DFT results

Calculations on Sb4Sn3Ge5 in P2 with r2SCAN yield a density of states within about 0.4 eV of the Fermi level of 0.421 states/eV per atom.
Experimentally, undoped MgTe (phase not stated) has a band gap of 3.5 eV (approximate value). Calculations on a neutral O interstitial in NiAs-type MgTe in P63/mmc (48-atom cell) with B3LYP yield a computed widest gap near the Fermi level of 2.504 eV and a computed gap between filled and empty levels of 2.504 eV.
Calculations on the H_i^{0} defect in AuCu in No. 187 (periodic cell with 36 atoms) with PBE yield a density of states within about 0.4 eV of the Fermi level of 0.298 states/eV per atom.
Calculations on the (100) surface of Ga4AlP5 in I-4 (4.4 Å film) with PBE+D3 (remark: doubtful: it includes the strain energy of another functional's geometry) yield a surface energy of 1.42 J/m2.
When HfO2 (monoclinic, P21/c) is measured, the smallest direct gap is 5.61 eV (powder, 300 K, diffuse reflectance). With LAK, we obtain for rutile hafnia a computed smallest direct gap of 4.574 eV.
Calculations on the Cl_O defect (site 2 of 5) in TaNbO5 in No. 6 (dopant: Cl, 5%) with PBEsol yield a lattice constant a of 3.835 Å, a lattice constant b of 3.896 Å, a lattice constant c of 6.909 Å, a mean distance from the doped site to its 2 nearest neighbours of 2.423 Å and a change in volume per atom of 0.737 %.
Calculations on the (010) surface of InGa3P2As2 in Cm (6.0 Å film) with PBEsol yield a computed smallest direct gap of 0.605 eV.
Calculations on the V_Sb^{0} defect in GaSb (gallium antimonide) (32-atom cell, Ga-rich growth conditions) with LDA (remark: doubtful: it includes the strain energy of another functional's geometry) yield a formation energy of 2.87 eV.